GGA-PBEsol predicts that AlGaO3 (R3c) (-1% strain applied along the [0001] axis) has a theoretical smallest direct gap of 3.829 eV. When AlGaO3 (alloy, R-3c) is measured, the band gap is 6.45 eV (film, XPS energy-loss onset).
MACE-MPA-0 (machine-learned potential) gives Ga3In2N5 (R3m) a bulk modulus of 126 GPa.